First-principles data

- ordered CdSe0.2Te0.8 (space group I4/mmm, No. 139), at 3 GPa: PBEsol density of states within about 0.2 eV of the Fermi level 0.409 states/eV per atom
- Au3Cd (space group Fm-3m, No. 225): TPSS density of states within about 0.2 eV of the Fermi level 0.276 states/eV per atom
- TaSi (space group Cmmm, No. 65), on the lattice of ZrSi: PBE density of states within about 0.2 eV of the Fermi level 0.520 states/eV per atom, mean Fermi velocity 7.412 10⁵ m/s
- VNF (space group Cmmm, No. 65): PBEsol (remark: not the ground state) density of states within about 0.2 eV of the Fermi level 0.414 states/eV per atom, spin polarisation near the Fermi level 86.31 %, largest spin moment on one atom 1.042 μB
- Ge2Al2S5 (space group P-3m1, No. 164): LDA (remark: doubtful) density of states within about 0.2 eV of the Fermi level 0.037 states/eV per atom
- Cd2NbC2 (space group Imm2, No. 44), on the lattice of Cd2ReC2: PBEsol (remark: doubtful: the average over energy may be far from the value at the Fermi level itself, and can even change the other way) density of states within about 0.2 eV of the Fermi level 0.471 states/eV per atom
- Ti3VB4 (space group Pm, No. 6): PBE density of states within about 0.2 eV of the Fermi level 0.493 states/eV per atom
- ordered In0.5Ga0.5 (space group Aem2, No. 39), +2.4% uniaxial strain along [001]: LAK density of states within about 0.2 eV of the Fermi level 0.189 states/eV per atom
- Ru2NiCu (space group R-3m, No. 166): LDA density of states within about 0.2 eV of the Fermi level 1.283 states/eV per atom, mean Fermi velocity 3.151 10⁵ m/s
- CoPd (space group R-3m): PBE density of states within about 0.2 eV of the Fermi level 1.178 states/eV per atom, mean Fermi velocity 3.360 10⁵ m/s, spin polarisation near the Fermi level -76.05 %, largest spin moment on one atom 1.933 μB [measured: Co0.5Pd0.5 (alloy, Fm-3m): ordered moment = 1.97 μB (for Co, magnetic diffuse neutron scattering)]
- PtSn4 (space group Ccce, No. 68), -0.75% biaxial strain in the (001) plane: AM05 density of states within about 0.2 eV of the Fermi level 0.294 states/eV per atom, energy relative to the unstrained cell 1.221 meV/atom, mean in-plane stress, positive in tension -1.145 GPa
- HfNb3Si4 (space group Pmmm, No. 47), at 8 GPa: PBE density of states within about 0.2 eV of the Fermi level 0.472 states/eV per atom
- HfNb2N3 (space group P-3m1, No. 164), at 7.5 GPa: WC density of states within about 0.2 eV of the Fermi level 0.410 states/eV per atom
- ordered W0.5Mo0.5N (space group P-3m1, No. 164), +3% biaxial strain in the (0001) plane: WC density of states within about 0.2 eV of the Fermi level 0.459 states/eV per atom, mean Fermi velocity 6.834 10⁵ m/s
- Heusler NbRu2Al: PBEsol density of states within about 0.2 eV of the Fermi level 0.080 states/eV per atom, Drude plasma energy (mean over directions) 1.595 eV, resistivity times mean free path, ρλ (mean over directions) 82.27 10⁻¹⁶ Ω m²
- ordered Ta0.25Nb0.75N (space group Pmm2, No. 25): PBEsol density of states within about 0.2 eV of the Fermi level 0.193 states/eV per atom
- MnPtSb (space group F-43m, No. 216): PBE density of states within about 0.2 eV of the Fermi level 0.304 states/eV per atom, mean Fermi velocity 7.070 10⁵ m/s, largest spin moment on one atom 3.875 μB, Drude plasma energy (mean over directions) 4.660 eV, resistivity times mean free path, ρλ (mean over directions) 17.50 10⁻¹⁶ Ω m² [measured: ordered moment = 4.02 μB (for Mn, the spin part alone, by x-ray magnetic circular dichroism)]
- Sr2ZrRuO6 (space group C2/m, No. 12), -1.6% uniaxial strain along [001]: PBE density of states within about 0.2 eV of the Fermi level 0.271 states/eV per atom, spin polarisation near the Fermi level -98.77 %, largest spin moment on one atom 1.407 μB, energy relative to the unstrained cell 2.257 meV/atom, uniaxial stress, positive in tension -3.256 GPa
- HfZr2N3 (space group P-3m1, No. 164): LDA density of states within about 0.2 eV of the Fermi level 0.315 states/eV per atom
- SiC (space group R3m, No. 160): GFN1-xTB (tight binding) (remark: doubtful: it relaxed to a cell whose proportions differ from the given one's by over 8%) density of states within about 0.2 eV of the Fermi level 0.240 states/eV per atom
- Fe3NiB2 (space group Fmm2, No. 42), -2% biaxial strain in the (001) plane: LDA density of states within about 0.2 eV of the Fermi level 0.912 states/eV per atom, spin polarisation near the Fermi level -29.42 %, largest spin moment on one atom 1.419 μB, energy relative to the unstrained cell 7.881 meV/atom, mean in-plane stress, positive in tension -8.499 GPa
- PdNiSi2 (space group P2_1/m, No. 11), +0.75% biaxial strain in the (001) plane: rSCAN density of states within about 0.2 eV of the Fermi level 0.281 states/eV per atom
- CrTeO6 (space group P4mm): rev-vdW-DF2 (remark: doubtful) density of states within about 0.2 eV of the Fermi level 0.140 states/eV per atom
- HfSiO (space group P4/nmm, No. 129): LDA (VWN) (remark: doubtful) density of states within about 0.2 eV of the Fermi level 0.152 states/eV per atom
- Sb2Se (space group P4/nmm, No. 129): LDA density of states within about 0.2 eV of the Fermi level 0.452 states/eV per atom
- Ag2Cu2Al (space group R3m), +1.6% biaxial strain in the (0001) plane: PBEsol density of states within about 0.2 eV of the Fermi level 0.310 states/eV per atom, energy relative to the unstrained cell 4.513 meV/atom, mean in-plane stress, positive in tension 3.171 GPa
- LiHgB2C2 (space group P-3m1): PBE+D3 density of states within about 0.2 eV of the Fermi level 0.231 states/eV per atom
- In2GaP2Bi (space group P3m1, No. 156), -1.5% biaxial strain in the (0001) plane: PBEsol density of states within about 0.2 eV of the Fermi level 0.054 states/eV per atom, energy relative to the unstrained cell 4.852 meV/atom, mean in-plane stress, positive in tension -1.875 GPa
- CoNiSi2 (space group P2_1, No. 4), +2% uniaxial strain along [001]: LDA density of states within about 0.2 eV of the Fermi level 0.411 states/eV per atom
- SnPtSe4 (space group P2/m, No. 10), on the lattice of SnPtS4: rev-vdW-DF2 density of states within about 0.2 eV of the Fermi level 0.092 states/eV per atom
- Ge7C (space group P-43m): PBE density of states within about 0.2 eV of the Fermi level 0.095 states/eV per atom
- WGeSi (space group Cmmm, No. 65): r2SCAN density of states within about 0.2 eV of the Fermi level 0.142 states/eV per atom